Computed values

With CHGNet 0.3.0 (machine-learned potential), we obtain for 4H-ZnS (No. 186) (at 7.5 gigapascals) a V/N of 18.6 Å³/atom. As measured, ZnS (4-layer polytype, P63mc) at ambient pressure has a volume of 19.81 Å³/atom (diffraction).
Calculations on HfTiAg₂ (No. 99) with TPSS yield a V/N of 18.0 Å³/atom.